With HSE12s, we obtain for Zr2N (zirconium nitride) (space group P-3m1) a min. optical phonon freq. at Γ (imag. as negative) of 161.1 cm⁻¹. With r2SCAN, we obtain for Ba2ZrSnO6 (space group Fm-3m) a volume of 14.5 Å^3/atom. With r2SCAN, we obtain for LiAgAl2Se3Te (space group P1) a ρ_calc of 4.354 g/cm³, a mean nearest-neighbour (NN) spacing of 2.480 Å, a cell parameter a of 5.992 Å, a unit-cell edge length b of 6.119 Å, a unit cell dimension c of 6.935 Å and an average bond length from Li to its 4 closest atoms of 2.624 Å. With r2SCAN, we obtain for the Ag-Au-Sn compound Ag3Au2Sn (space group C2) a volume of 18.3 Å^3/atom. With r2SCAN, we obtain for Sr4TeSI2 (space group P2/m) a ⟨dNN⟩ (Sr site, 6-fold coordination) of 3.274 Å. With r2SCAN, we obtain for HgInSbSe (space group R3m) an elastic tensor component C44 of 16.47 GPa, a VRH Poisson's ratio of 0.318, an isotropic aggregate VP of 3.205 km s⁻¹, a polycrystalline shear wave velocity of 1.656 km s⁻¹ and an elastic-constant Debye temperature TD of 172.7 K. Calculations on VCrB (space group Ima2) with r2SCAN yield an average bond length from V to its 15 closest atoms of 2.564 Å. Calculations on ilmenite-type MgGeO3 (+0.5% uniaxial deformation along [0001]) with PBEsol (remark: without LO-TO splitting) yield a top zone-centre optical mode of 683 cm⁻¹. In the lab, unstrained MgGeO3 (R-3) shows a highest zone-centre phonon of 722 cm⁻¹ (powder, Raman and infrared spectroscopy). Calculations on CsKNa2Se2 (cesium potassium sodium selenide) (space group P4mm) with PET-OMat-S (machine-learned potential) yield a min. optical phonon freq. at Γ (imag. as negative) of 57.24 cm⁻¹. With LDA, we obtain for Ga5Al3Sb7As (space group Pm) (remark: doubtful: it includes the strain energy of another functional's geometry) an enthalpy of formation of -0.15 eV per atom. With r2SCAN+SOC, we obtain for the La-Sc-Ga compound LaScGa2 (space group P4/mmm) (+1% uniaxial deformation along [001], cell otherwise fixed) a D(E) averaged from about 0.2 eV below to about 0.2 eV above EF of 0.562 states/eV per atom, a ⟨vF⟩ of 4.099 10⁵ m/s, an E_strain of 0.803 meV/atom and a uniaxial stress (tension positive) of 1.183 GPa. Calculations on the Sr-Hg compound SrHg (space group Pm-3m) with PET-OMAD-S (machine-learned potential) (remark: without LO-TO splitting) yield a top zone-centre optical mode of 90 cm⁻¹. Calculations on Cs2HfBr6 (cesium hafnium bromide) (space group R-3m) with HSE06 yield a calculated direct gap Eg,dir of 4.434 eV. With PBEsol, we obtain for Y6InSnC2 (yttrium indium tin carbide) (space group Fm-3m) (remark: without LO-TO splitting) a top zone-centre optical mode of 488 cm⁻¹. Calculations on Pb8Si7C (space group R3m) with PET-OMAD-S (machine-learned potential) (remark: without LO-TO splitting) yield a top zone-centre optical mode of 456 cm⁻¹. With LDA, we obtain for YZn2Ge (yttrium zinc germanide) (space group P4/mmm) (under biaxial strain of +2.4% in the (001) plane) a min. optical phonon freq. at Γ (imag. as negative) of 72.76 cm⁻¹.